DFT results

When neutral V_Cd (next to 1 S and 3 Se) in Cd4S2SeTe (R3m, no. 160) (32 atoms per supercell) is calculated with WC, the net μ_spin per cell is 0.031 μ_B and the largest on-site spin moment is 0.046 μ_B.
We ran PBEsol+D3 on GeSiP2 (Cm) and found that its calculated band gap is 0.3 eV.
We ran PBE on a thin film exposing the (110) face of lanthanum dicarbide (LaC2) (approximately 14 Å thick, with Sr on the outermost La sites) and found that its DOS near E_F (about ±0.2 eV) is 0.234 states/eV per atom.
We ran revTPSS on Bi2Sb2Te3Se3 (Pm) (remark: doubtful: it includes the strain energy of another functional's geometry) and found that its formation energy from the elements is -0.2 eV/atom.
We ran SevenNet-l3i5 (machine-learned potential) on neutral Li_i in Ga2AlInAs2BiSb (Pm, no. 6) (32-atom supercell, referenced to the pure elements) and found that its defect formation energy is -0.5 eV.
When Ge substituting for P in Al3PAs2 (P3m1) (1 in 4) is calculated with LDA, the calculated largest E_g near the Fermi energy is 1.171 eV and the calculated HOMO-LUMO gap is 0.000 eV.
We ran PET-OMat-S (machine-learned potential) on Sn2Pb2Te3Se (I4/mmm, no. 139) and found that its θ_D from the mean sound velocity is 173.2 K.
We ran PW91 on As_Te in Sn3STe2 (P-3m1, no. 164) (1 out of 8) and found that its calculated HOMO-LUMO gap is 0.000 eV.
When a (110) slab of potassium (K) (Im-3m, no. 229) (3.7 Å thick film) is calculated with vdW-DF2 (remark: doubtful: the k-mesh, or the interpolation on it, may be too coarse), the electron work function is 1.5 eV. As measured, it has a work function of 2.39 eV (single crystal, (110) face).
When Pb_Ga in GaFe (Pm-3m, no. 221) (1 out of 16) is calculated with r2SCAN (remark: doubtful), the substitutional energy is 2.0 eV.
When SnSiO4(010) surface (Cmmm, no. 65) (12.9 Å thick film) is calculated with LDA, the IP is 7.6 eV.
When Hg2Cd4Se5S (P3m1, no. 156) is calculated with Stillinger-Weber (force field), the K_0 is 54 GPa.
We ran PBEsol on PbTi3 (P63/mmc, no. 194) and found that its atomic volume is 18 Å³ per atom.
When a sheet of BiSbS3 (P21/m) (1 layer) is calculated with r2SCAN, the E_vac − E_CBM is 5.1 eV.
When GaInAs2(100) surface (Pmn21, no. 31) (8.3 Å thick film) is calculated with PBEsol, the E_surf is 0.5 J m-2.
When Ti2Zr2HfN5 (Cm, no. 8) is calculated with PBE, the DOS near E_F (about ±0.4 eV) is 0.378 states/eV per atom.
When a (010) slab of bismuth selenoiodide (BiSeI) (Pnma, no. 62) (8.4 Å thick film) is calculated with HSE06, the calculated direct gap E_g,dir is 2.685 eV. In the lab, BiSeI (Pnma) shows a smallest direct gap of 1.39 eV (film, room-temperature photoluminescence peak).
When Al4NiCo3Mn4Si4 (P-43m, no. 215) is calculated with r2SCAN, the calculated band gap is 0.0 eV.
When a neutral N vacancy (next to 3 Si) in HfSi5N8 (I-4) (28-atom cell) is calculated with PBEsol, the net μ_spin per cell is 1 μ_B and the largest on-site spin moment is 0.171 μ_B.
When Y2GeSiO7 (Cm) is calculated with PBEsol, the a-axis lattice constant is 6.915 Å, the b lattice parameter is 9.044 Å and the length of lattice vector c is 4.844 Å.
We ran PBE+D3 on ZnHgSeTe(11-20) surface (P3m1, no. 156) (6.5 Å thick film) and found that its E_vac − E_CBM is 3.8 eV.
When NiZr2 (I4/mcm, no. 140) is calculated with PBE, the calculated band gap is 0.0 eV. As measured, it has a band gap of 0 eV (a metal, no gap).
When Mo3WO8 (P-6m2) is calculated with PET-OMAD-S+D3(BJ) (machine-learned potential), the Hill-averaged shear modulus G_H is 57.31 GPa, the VRH Young's modulus is 144.4 GPa and the highest Γ-point phonon frequency of the simulation cell is 720.2 cm-1.
We ran PBEsol on Mo_Nb (site 1 of 2) in NbTaO5 (Pmm2, no. 25) (1 out of 4) (remark: doubtful) and found that its net μ_spin per cell is 0.000 μ_B and its largest on-site spin moment is 0.000 μ_B.